First-principles data

Pb2LaNbO6 in C2/m, #12
functional: DFT (PBE)
mean electron mass: 0.36 m_e

Ti3MoSi3Ge in Pm, #6, +2% (001) biaxial strain, out-of-plane dimension fixed
functional: DFT (PBE)
density of states within about 0.2 eV of the Fermi level: 0.617 states/eV per atom

zincblende indium(III) phosphide in F-43m, #216
functional: GFN1-xTB (tight binding)
shear modulus (Hill average): 26.07 GPa
Young's modulus (Hill average): 69.34 GPa
energy relative to the R-3m structure: -64.00 meV/atom
expt.: shear modulus 36.5 GPa (zincblende, isotropic polycrystal average), Young's modulus 89 GPa

Ga7InAs8 in Pm
functional: DFT (PBEsol)
calculated band gap: 0.23 eV

TaW in Cmmm, -4.5% uniaxial strain along [010], other dimensions held
functional: DFT (r2SCAN)
lowest optical phonon at the zone centre (negative if imaginary): 141.2 cm⁻¹

Cu4NH in P-43m
functional: DFT (PBEsol)
density: 7.022 g/cm³
mean distance to the nearest neighbour: 1.656 Å
lattice constant a: 3.993 Å
mean distance from the H site to its 4 nearest neighbours: 1.620 Å

MgTiO3 in I4/mcm, at 6 GPa
functional: DFT (PBE)
calculated band gap: 2.20 eV
expt.: MgTiO3 (geikielite, R-3) at ambient pressure: band gap 3.7 eV

rutile hafnium dioxide
functional: r2SCAN+D3(BJ)-ATM
volume: 12.5 Å³/atom
expt.: HfO2 (P21/c): volume 11.53 Å³/atom (diffraction)

GaAlAs2 in Cm, +1.5% uniaxial strain along [100], other dimensions held
functional: DFT (PBEsol)
calculated band gap: 0.92 eV

tungsten telluride, two-dimensional (2D) nanosheet
functional: HSE03
calculated smallest direct gap: 1.353 eV

omega-titanium
functional: DFT (PBE)
lowest optical phonon at the zone centre (negative if imaginary): 135.8 cm⁻¹

VSiC2 in P63mc, #186, ε_[1-100] = -1.5%, uniaxial
functional: DFT (PBEsol)
volume: 10.7 Å³/atom

MoPdSi2 in P21, #4
functional: optB86b-vdW
remark: doubtful: it includes the strain energy of another functional's geometry
energy of formation: -0.38 eV/atom

zirconium silicon sulfide in P4/nmm, #129, +1% equibiaxial strain in (001)
functional: DFT (LDA)
strain normal to the (001) plane: -0.737 %

cubic aluminum arsenide
functional: PET-MAD-S 1.6 (machine-learned potential)
volume: 22.9 Å³/atom
expt.: volume 22.67 Å³/atom (diffraction)

Ba2ZrTiO6 in P4mm
functional: DFT (PBEsol)
calculated smallest direct gap: 2.428 eV